DFT results

* LiCuInAlSe₄ (I4̄): PET-OMat-S (machine-learned potential) V/N 24.3 A^3/atom
* Ga₂BAlN₃As (Pm): BLYP V/N 12.6 A^3/atom
* Ta₃Ir (Pm3̄n): DFT-r2SCAN V/N 17.0 A^3/atom
* CdSnGeO5 (C2/c): DFT-r2SCAN V/N 12.7 A^3/atom
* CdHg₃Te₄ (I4̄2m): DFT (LDA) V/N 33.8 A^3/atom
* Al₃Ga₂NPAs₃ (Cm): DFT-PBEsol V/N 19.4 A^3/atom
* CsH₂N (Cm): r2SCAN+D3(BJ) V/N 17.9 A^3/atom
* LaMoN₃ (Pmc2₁), uniaxially strained by -0.8% along [010]: DFT-r2SCAN V/N 13.3 A^3/atom
* RbMgBi (P4/nmm): DFT-PBEsol V/N 35.1 A^3/atom
* Hf₂N₂O (I4/mmm): DFT-r2SCAN V/N 17.1 A^3/atom
* BaSnS2 (Pm): WC V/N 27.2 A^3/atom; vs measured: BaSnS2 (P21/c): volume 28.57 Å³/atom (diffraction)
* In₇P₂As₂Sb₃ (R3m): DFT-r2SCAN V/N 30.5 A^3/atom
* MgCuAl (Imma), at 20 GPa: vdW-DF2 V/N 13.8 A^3/atom
* Y2TaNbO8 (P2): SOGGA11 (remark: doubtful: this method may have relaxed the cell to another structure than the given one) V/N 13.2 A^3/atom
* Ga₄Al₃N₇ (R3m): PET-OMat-S (machine-learned potential) V/N 9.2 A^3/atom
* VCo₃Ga₄ (P4/mmm): HISS V/N 11.8 A^3/atom
* Cu₄ZrS₄ (I4̄2m), +0.8% isotropic strain within the (110) plane: DFT-PBEsol V/N 18.0 A^3/atom
* RbO₂Cl (Cmcm), +1% isotropic strain within the (001) plane: DFT (LDA) V/N 18.0 A^3/atom
* cinnabar CdTe: DFT-PBEsol V/N 30.5 A^3/atom; vs measured: CdTe (F-43m): volume 34.01 Å³/atom (diffraction)
* InGaTe₂ (P4/mmm), at p = 3 GPa: MACE-MPA-0 (machine-learned potential) V/N 26.9 A^3/atom
* AlB2-type TiB₂, uniaxially strained by -1.5% along [112̄0]: DFT-PBEsol V/N 8.3 A^3/atom; vs measured: unstrained TiB2 (P6/mmm): volume 8.59 Å³/atom (diffraction)
* BaCuO₂ (Cmcm): MACE-MPA-0 (machine-learned potential) V/N 16.8 A^3/atom
* SbP3 (P1): optB88-vdW V/N 23.1 A^3/atom
* In₃BP₄ (Amm2): DFT-r2SCAN V/N 21.9 A^3/atom